DFT results

We ran DFT (PBEsol) on the (0 1 0) GeN₄Sn₂ surface in P2₁/m, No. 11 (5.0 Å slab) and found that its work function is 5.70 eV.
Experiment gives Au (Fm-3m) a mean surface energy of 1.4 J/m² (solid-vapor). We ran DFT (LDA) on the (0 0 1) face-centered cubic Au surface (6.1 Å slab) (remark: doubtful: it includes the strain energy of another functional's geometry) and found that its surface energy is 1.40 J/m².
When the (1 0 0) As₂Ga₃P surface in Imm2, No. 44 (3.9 Å slab) is calculated with HSE06@PBE, the calculated smallest direct gap is 2.487 eV.
We ran DFT (LDA) on the (1 0 0) CoNiSi₄ surface in C2/m, No. 12 (18.5 Å slab) (remark: doubtful: it includes the strain energy of another functional's geometry) and found that its surface energy is 1.60 J/m².
When the (0 1 0) AsMoP surface in Cmc2₁, No. 36 (11.6 Å slab) is calculated with MACE-MPA-0 (machine-learned potential), the surface energy is 0.80 J/m².
In the lab, AgLi3 (Fm-3m) shows a = 6.515 Å (X-ray powder diffraction). We ran DFT (LDA) on AgLi₃ in Fm3̄m, No. 225 and found that its lattice constant a is 6.256 Å.
We ran PBE+D3(BJ) on a neutral Al vacancy (site 1 of 4) in Al4Se3S in P3m1 (32-atom cell, from the pure elements) and found that its formation energy is 2.74 eV.
When Ag₄Bi₂Ca in R3̄m, No. 166 is calculated with DFT (PBE) (remark: without LO-TO splitting), the highest zone-center phonon frequency is 145 cm⁻¹.
We ran DFT (LDA) on the (1 1 0) chalcopyrite BCuS₂ surface (7.1 Å slab) (remark: doubtful: it includes the strain energy of another functional's geometry) and found that its surface energy is 0.75 J/m².
We ran DFT (LDA) on a 2D slab of HfSSe in P3m1, No. 156 (5 layers thick) (remark: doubtful) and found that its ionization potential is 5.70 eV.
When neutral antisite Hf on the Zr sublattice (Hf_Zr) in AlHfZr in Ima2, No. 46 (24-atom host supercell) is calculated with DFT (LDA), the mean outward shift of the defect site's first shell of neighbours is -0.005 Å and the largest shift of a host atom is 0.019 Å.
When GeSi₂Sn in P3m1, No. 156 is calculated with WC, the density of states within about 0.4 eV of the Fermi level is 0.099 states/eV per atom.